First-principles data

We ran r²SCAN on Ag3Sc3TiS8 (space group R-3m) (remark: has imaginary modes; without LO-TO splitting) and found that its ω_max(Γ) is 326 cm⁻¹.
Measurements on Na4HgP2 (R-3m) find a highest zone-centre phonon of 350 cm⁻¹ (powder, far-infrared absorption). When Na4HgP2 (space group R-3m) is calculated with r²SCAN+rVV10 (remark: without LO-TO splitting), the ω_max(Γ) is 345 cm⁻¹.
When K3NaMo2O8 (space group P-3m1) is calculated with r²SCAN (remark: without LO-TO splitting), the ω_max(Γ) is 928 cm⁻¹.
When PtSnTe (space group P2_13) is calculated with r²SCAN (remark: without LO-TO splitting), the ω_max(Γ) is 180 cm⁻¹.